Simulation summary

r2SCAN+rVV10 run on LiYTe2 [R-3m] finished: computed band gap = 1.26 eV
r²SCAN run on Ir3Te6Se2 [R-3] finished: computed band gap = 0.00 eV
DD-r2SCANH with spin-orbit coupling run on Hf(HPO3)2 [P-3] finished: computed band gap = 8.99 eV
HSE run on MgPt3O6 [Cmmm] finished: computed band gap = 1.33 eV
DD-r2SCANH with spin-orbit coupling run on layered antiperovskite Li7O2Br3 finished: computed band gap = 7.58 eV
r2SCAN+rVV10 run on Ba3IrC [Cmcm] finished: computed band gap = 0.00 eV
r²SCAN run on Ti3Mo2Ga3 [P63/mcm] finished: computed band gap = 0.00 eV
HSE run on SrTiO3 [Cmcm] finished: computed band gap = 3.10 eV; vs experiment: SrTiO3 (Pm-3m): band gap = 3.2 eV (powder, photoelectrochemical photocurrent spectrum)